Mn2FeGe (Ama2), (100) surface, 8.3 Å film by DFT (PBE) -> density of electronic states g(E) within roughly 0.2 eV on either side of the Fermi level 0.996 states/eV per atom, spin polarization near the Fermi level -6.00 %, largest single-site spin moment (m_max) 2.622 μ_B
GaBSb₂ (P3m1) by DFT (PBEsol) -> density of electronic states g(E) within roughly 0.2 eV on either side of the Fermi level 0.104 states/eV per atom
(100) TiNbO₄ surface (P-42₁m), film thickness 7.0 Å by DFT (PBE) (remark: doubtful) -> density of electronic states g(E) within roughly 0.2 eV on either side of the Fermi level 0.253 states/eV per atom
antifluorite Mg₂Sn by DFT-LDA (remark: doubtful) -> density of electronic states g(E) within roughly 0.2 eV on either side of the Fermi level 0.083 states/eV per atom
(11-20) TaWN₂ surface (P3m1), film thickness 9.1 Å by DFT-LDA -> density of electronic states g(E) within roughly 0.2 eV on either side of the Fermi level 0.429 states/eV per atom
TaC, film, in (11-20) orientation,, about 11 Å thick, with germanium in place of the outermost carbon by r2SCAN+SOC -> density of electronic states g(E) within roughly 0.2 eV on either side of the Fermi level 0.674 states/eV per atom
LaNi2Ge2 (I4/mmm), (100) surface, 8.3 Å film by DFT (PBEsol) -> density of electronic states g(E) within roughly 0.2 eV on either side of the Fermi level 0.651 states/eV per atom
CuAlH4 (Cmmm), (100) surface, 11.8 Å film by DFT (PBE) -> density of electronic states g(E) within roughly 0.2 eV on either side of the Fermi level 0.062 states/eV per atom
Au₂Ag, film, in (0001) orientation,, film thickness ~14 Å, {111}-oriented with respect to the parent cubic axes by DFT-LDA -> density of electronic states g(E) within roughly 0.2 eV on either side of the Fermi level 0.266 states/eV per atom
TaAsCl (R3m), sheet, 2 layers by PBE+D3(BJ) -> density of electronic states g(E) within roughly 0.2 eV on either side of the Fermi level 0.495 states/eV per atom
FeCoB₂ (Pmn2₁) by DFT (PBE) -> density of electronic states g(E) within roughly 0.2 eV on either side of the Fermi level 0.583 states/eV per atom, spin polarization near the Fermi level -66.24 %, largest single-site spin moment (m_max) 1.263 μ_B
(0001) 4H-Cu surface, film thickness 14.7 Å by PBE+D3 -> density of electronic states g(E) within roughly 0.2 eV on either side of the Fermi level 0.342 states/eV per atom
TiMo2RuN2 (Imm2), (100) surface, 6.3 Å film by r2SCAN+rVV10 -> density of electronic states g(E) within roughly 0.2 eV on either side of the Fermi level 0.596 states/eV per atom
(110) TiNbCN surface (P4/mmm), film thickness 8.7 Å by r2SCAN meta-GGA -> density of electronic states g(E) within roughly 0.2 eV on either side of the Fermi level 0.380 states/eV per atom
WSiC2 (P3m1), (11-20) surface, 7.7 Å film by optB86b-vdW -> density of electronic states g(E) within roughly 0.2 eV on either side of the Fermi level 0.354 states/eV per atom
(001) NiSi surface (Pmmn), film thickness 4.7 Å by RPBE (remark: doubtful) -> density of electronic states g(E) within roughly 0.2 eV on either side of the Fermi level 0.393 states/eV per atom
hcp Pd by DFT (PBEsol) -> density of electronic states g(E) within roughly 0.2 eV on either side of the Fermi level 2.314 states/eV per atom, mean Fermi speed 2.323 10⁵ m/s
Ga3SbS4 (I4/mmm), (100) surface, 13.7 Å film by DFT (PBE) (remark: doubtful) -> density of electronic states g(E) within roughly 0.2 eV on either side of the Fermi level 0.376 states/eV per atom
NbSeTe (P6₃mc), 2D sheet, 1-layer by PBE+D3(BJ) -> density of electronic states g(E) within roughly 0.2 eV on either side of the Fermi level 1.028 states/eV per atom
CrS₂ (I-42d) by vdW-DF-cx -> density of electronic states g(E) within roughly 0.2 eV on either side of the Fermi level 0.443 states/eV per atom, spin polarization near the Fermi level 95.31 %, largest single-site spin moment (m_max) 2.142 μ_B
HfZrN2 (P-6m2) by DFT-LDA -> density of electronic states g(E) within roughly 0.2 eV on either side of the Fermi level 0.254 states/eV per atom
TiPtSe₂Te₂ (P3m1), 2D sheet, layer count 2 by r2SCAN+SOC -> density of electronic states g(E) within roughly 0.2 eV on either side of the Fermi level 0.344 states/eV per atom
HfTaTe₄ (P2/m), 2D sheet, layer count 2 by rev-vdW-DF2 -> density of electronic states g(E) within roughly 0.2 eV on either side of the Fermi level 0.534 states/eV per atom
(010) TiMoGe₂ surface (P-6m2), film thickness 6.1 Å by r2SCAN meta-GGA -> density of electronic states g(E) within roughly 0.2 eV on either side of the Fermi level 0.870 states/eV per atom
PtPb₄ (Ccce) by DFT (PBEsol) -> density of electronic states g(E) within roughly 0.2 eV on either side of the Fermi level 0.402 states/eV per atom, Voigt–Reuss–Hill shear modulus 14.09 GPa, Young's modulus (Voigt–Reuss–Hill average) 38.87 GPa
(110) TiTaRu₂ surface (P4/mmm), film thickness 4.3 Å by DFT (PBEsol) -> density of electronic states g(E) within roughly 0.2 eV on either side of the Fermi level 0.809 states/eV per atom
O'3-NaNiO2 (C2/m) by DFT-LDA -> density of electronic states g(E) within roughly 0.2 eV on either side of the Fermi level 0.248 states/eV per atom, mean Fermi speed 1.380 10⁵ m/s, spin polarization near the Fermi level 86.14 %, largest single-site spin moment (m_max) 0.687 μ_B [measured: ordered moment 1 μB (monoclinic Jahn-Teller distorted layered structure, powder, for Ni, neutron diffraction)]
ZnSnSb2 (P-4m2) by AM05 -> density of electronic states g(E) within roughly 0.2 eV on either side of the Fermi level 0.299 states/eV per atom, mean Fermi speed 6.132 10⁵ m/s
ReSTe (P63mc), sheet, 4 layers by PBE+D3(BJ) -> density of electronic states g(E) within roughly 0.2 eV on either side of the Fermi level 0.795 states/eV per atom
(100) YMnSi surface (P4/nmm), film thickness 9.7 Å by r2SCAN meta-GGA -> density of electronic states g(E) within roughly 0.2 eV on either side of the Fermi level 0.633 states/eV per atom, spin polarization near the Fermi level -19.58 %, largest single-site spin moment (m_max) 2.865 μ_B
Ag3Zn (C2/m), (010) surface, 4.3 Å film by DFT-LDA -> density of electronic states g(E) within roughly 0.2 eV on either side of the Fermi level 0.287 states/eV per atom
CrB-type ScSi by optB88-vdW -> density of electronic states g(E) within roughly 0.2 eV on either side of the Fermi level 0.529 states/eV per atom, mean Fermi speed 4.169 10⁵ m/s